Formula	Space group	System	Functional	Remark	Result	experimental value
HfIN	-	neutral nitrogen vacancy in a sheet, in-plane strain ε_xx = ε_yy = -2%, 24 atoms per cell	revPBE	doubtful	workfunction 3.5 eV	-
ordered Hf0.5Zr0.5N	P4/nmm, No. 129	neutral hafnium antisite on the zirconium site, calculated in a cell of 32 atoms	PBEsol	-	mean radial displacement of the defect's first coordination shell (positive outward) -0.032 Å; maximum host-atom displacement 0.037 Å	-
rock-salt HfN	Fm-3m, No. 225	(110) surface, 11.3-Å-thick slab	LDA	-	near-Fermi-level density of states (DOS, window half-width ≈ 0.2 eV) 0.405 states/eV per atom	-
GeO6Si2	C2, No. 5	-	PBE	-	length of lattice vector a 8.804 Å; unit-cell edge length b 5.005 Å; c lattice constant 5.576 Å	-
Mo2O8Zr	P-3m1, No. 164	-	PET-MAD-S 1.6+D3(BJ) (machine-learned potential)	doubtful: it relaxed to a cell whose proportions differ from the given one's by over 8%	volume 15 Å³/atom	Mo2O8Zr (C2/c): volume = 13.00 Å³/atom (diffraction)
CuAg3Br4	P-43m	-	PBEsol	-	bulk modulus B 40 GPa	-
NbTe4W	-	2D sheet	PBEsol	-	formation energy per atom -0.1 eV per atom	-
AlInN6Sc4	Cmmm, No. 65	-	PET-OMAD-S (machine-learned potential)	-	formation energy per atom -1.5 eV per atom	-
Hf4S4Se3Te	-	2D sheet	r2SCAN	-	computed energy band gap 0.7 eV	-
O4TiV	Pmn2_1, No. 31	chlorine incorporated on the oxygen sublattice (next to 1 Ti and 2 V), 6.25% Cl-doped	LDA	-	length of lattice vector a 2.856 Å; unit-cell edge length b 9.279 Å; c lattice constant 4.659 Å; ⟨d_NN⟩ (dopant site, 3-fold coordination) 2.330 Å; change in cell volume per atom 4.936 %	-
N8Si3Zr3	R3, No. 146	neutral nitrogen vacancy (next to 1 Si), 28-site supercell, all Δμ = 0 relative to the elemental phases	LDA	doubtful: it includes the strain energy of another functional's geometry	formation enthalpy 3.9 eV	-
ordered InSe0.5S0.5	R3m, No. 160	2D sheet, 1-layer slab	PBE+D3(BJ)	doubtful	orientationally averaged effective hole mass (harmonic average) 3.849 m_0	-
SZn	Cm, No. 8	copper incorporated on the zinc sublattice (site 5 of 5), 1 in every 15 substituted	PBEsol	-	energy of substitution 1.7 eV	-
Fe6IrNi3Ru2	Cmmm, No. 65	-	PBEsol	-	computed energy band gap 0.0 eV	-
AlCo2Pt	Pmmm, No. 47	(110) surface, 8.5-Å-thick slab	EAM (force field)	-	surface energy 1.9 J/m2	-
InN3ScY	-	(110)-oriented slab, thickness of about 10 Å, with substitution of the outermost Y by La	LAK	-	ionization energy 3.0 eV	-
PdS6Ta2	C2/m, No. 12	neutral tantalum vacancy, calculated in a cell of 27 atoms	rev-vdW-DF2	-	near-Fermi-level density of states (DOS, window half-width ≈ 0.4 eV) 0.228 states/eV per atom	-
HgSO4	Pmn21	sheet, 2 layers	HSE06@PBE	-	computed energy band gap 3.7 eV	bulk HgSO4 (Pmn21): band gap = 4.13 eV (298 K, UV-Vis-NIR transmittance)
BaSi2	P6/mmm, No. 191	-	PBEsol	-	length of lattice vector a 4.091 Å; c lattice constant 5.003 Å; volumetric mass density 4.431 g/cm³; mean nearest-neighbour distance 2.721 Å; minimum distance between any two atoms 2.362 Å	a = 4.39, c = 4.83 Å (diffraction); BaSi2 (orthorhombic BaSi2 type, Pnma): density = 3.54 g/cm³
O2PbSn	-	2D sheet	HSE06	-	computed energy band gap 3.3 eV	-
CoNiGeSi	Pmc21	-	PET-OMat-S (machine-learned potential)	-	volume 13 Å³/atom	-
gupeiite (Fe3Si)	-	(110) surface, 7.9-Å-thick slab	r2SCAN	-	net spin moment 1.8 μB/atom	-
ordered GeS0.5Se0.5	P2_1/m, No. 11	2D sheet, N = 3 layers	vdW-DF-cx	-	energy of cleavage 0.6 J/m2	-
CaMnO3	Pnma, No. 62	(100) surface, 7.9-Å-thick slab	PBEsol	not the ground state	electron affinity χ 5.3 eV	-
LuO7Si2Y	C2, No. 5	-	BLYP	-	computed largest energy gap near the Fermi level 4.985 eV; computed energy separation between the highest filled and lowest empty states 4.985 eV	-
CHf2N	P4/mmm, No. 123	sulfur incorporated on the nitrogen sublattice, 25% S-doped	r2SCAN	-	length of lattice vector a 3.296 Å; c lattice constant 4.649 Å; ⟨d_NN⟩ (dopant site, 6-fold coordination) 2.453 Å; change in cell volume per atom 5.667 %	-
La2Sb	I4/mmm, No. 139	(100) surface, 4.7-Å-thick slab	PBE	-	near-Fermi-level density of states (DOS, window half-width ≈ 0.2 eV) 1.922 states/eV per atom	-
N2VZr	R-3m, No. 166	-	r2SCAN	-	length of lattice vector a 3.120 Å; c lattice constant 14.77 Å; volumetric mass density 6.811 g/cm³; mean nearest-neighbour distance 2.159 Å; minimum distance between any two atoms 2.136 Å	-
Si8Ta3Ti	C222, No. 21	-	r2SCAN	-	near-Fermi-level density of states (DOS, window half-width ≈ 0.4 eV) 0.281 states/eV per atom	-
MgO3Si	C2/m, No. 12	(100) surface, 20.8-Å-thick slab	rigid-ion Morse (force field)	-	surface energy 1.2 J/m2	-
AgMg2Zn	Fm-3m, No. 225	(110) surface, 11.7-Å-thick slab	r2SCAN	-	surface energy 0.8 J/m2	-
CNNb2	Pmmn, No. 59	(001) surface, 6.3-Å-thick slab	PBEsol	-	near-Fermi-level density of states (DOS, window half-width ≈ 0.2 eV) 0.571 states/eV per atom	-